Computed values

Within r²SCAN, K2PtBr4 in P4/mmm, no. 123 (biaxially strained by -1% in the (001) plane) (remark: doubtful) is found to have a hole eff. mass (directional harmonic avg.) of 3.530 m_e.
ZnSiN2 in R3m, no. 160 was studied in PBEsol+D3(BJ), where its hole eff. mass (directional harmonic avg.) equals 0.573 m_e.
hexagonal diamond Si in P63/mmc (+0.75% shear strain between [1-100] and [11-20]) was studied in WC, where its lowest optical phonon frequency at Γ (imaginary shown as negative) equals 91.21 cm^-1.
rock-salt SrO in Fm-3m, no. 225 (biaxially strained by +0.5% in the (111) plane) was studied in PBEsol+D3, where its electron effective mass m* equals 0.48 m_e. When unstrained SrO (Fm-3m) is measured, the electron mass is 0.77 m_e (polaron, Hall mobility).
Within SCAN, LuNi2Si2 in I4/mmm is found to have a computed VBM–CBM gap of 0.00 eV.
rutile SnO2 was studied in MACE-MPA-0 (machine-learned potential), where its cell volume per atom equals 12.5 Å³ per atom. Measurements on it find a volume of 11.92 Å³/atom (diffraction).
Within PBEsol, ZrNbN in P3m1, no. 156 is found to have an enthalpy of formation of -1.15 eV atom⁻¹.
Within PBEsol, rock-salt TiC in Fm-3m, no. 225 is found to have a crystal density of 5.026 g/cc, a mean nearest-neighbour distance of 2.147 angstrom, a lattice parameter along the a axis of 4.293 angstrom and a mean separation ⟨d⟩ between titanium and its 6 closest neighbors of 2.147 angstrom. Measurements on it find a density of 4.93 g/cm³ (cubic, 293 K) and a = 4.315 Å (NaCl type (B1)).
Within HSE06@PBE, ordered Ga0.5Al0.5N in R3m, no. 160 (uniaxial [1-100] strain of -1%) is found to have a computed Eg^dir of 3.992 eV.
MgGeO2 in R-3m was studied in SCAN, where its electron effective mass m* equals 0.52 m_e.
C in R-3m, no. 166 (biaxially strained by -1.2% in the (0001) plane) was studied in LDA, where its energy relative to the unstrained structure equals 11.14 meV per atom and its ⟨σ∥⟩ (tension positive) equals -16.27 GPa.
Within PET-OMAD-S (machine-learned potential), Hf2TaC3 in P-3m1 (remark: without LO-TO splitting) is found to have a top zone-centre optical mode of 658 cm^-1.
Within PET-OMat-S (machine-learned potential), Al3NP2 in P3m1 (+1.6% biaxial strain in the (11-20) plane) is found to have an energy relative to the unstrained structure of 5.142 meV per atom and a ⟨σ∥⟩ (tension positive) of 2.900 GPa.
ordered ZnS0.5Te0.5 in P-4m2, no. 115 was studied in optB86b-vdW, where its electron effective mass m* equals 0.13 m_e.
Within LDA, Heusler ScPt2Sn is found to have a mean density of states in a window of roughly ±0.2 eV centred on EF of 0.510 states/eV per atom, a mean magnitude of the group velocity on the Fermi surface of 6.348 10⁵ m/s, a C11 of 166.6 GPa, a C12 of 177.2 GPa and a C44 of 59.94 GPa.
LiSbTe2 in R-3m, no. 166 was studied in HSE06, where its computed Eg^dir equals 1.068 eV.
Within PET-OMat-S (machine-learned potential), Pd2CuAu in P3m1 is found to have a lowest optical phonon frequency at Γ (imaginary shown as negative) of 52.17 cm^-1.
TaV in Pm-3m, no. 221 was studied in PET-OMAD-S (machine-learned potential), where its cell volume per atom equals 15.3 Å³ per atom.
ordered K0.75Li0.25F in Pm-3m, no. 221 was studied in LDA, where its cell volume per atom equals 15.8 Å³ per atom.
Within PBEsol, La3YN in Pm-3m, no. 221 is found to have a B0 of 57 GPa.
Within r²SCAN, ordered AlP0.5Sb0.5 in P-4m2, no. 115 (uniaxial [100] strain of +2%) is found to have a computed VBM–CBM gap of 0.85 eV.
Within PET-OMat-S (machine-learned potential), HfRuNiSi2 in I-4m2 is found to have a B0 of 186 GPa.
Within PBEsol, Hf2SiGeS2 in P-4m2, no. 115 is found to have a GH of 98.00 GPa, a Hill-averaged Young's modulus of 239.7 GPa, a maximum phonon frequency at Γ (simulation cell) of 371.6 cm^-1, an alloy formation enthalpy from the P4/nmm parent compounds HfSiS and HfGeS of 3.411 meV per atom, a polycrystalline Poisson's ratio ν (Hill average) of 0.223 and an isotropic aggregate VP of 5.601 km s⁻¹.
Within LDA, zinc-blende GaP (biaxially strained by -1.2% in the (001) plane) is found to have a hole eff. mass (directional harmonic avg.) of 0.201 m_e. In experiments on unstrained GaP (F-43m), the hole mass is 0.6 m_e (weighted average).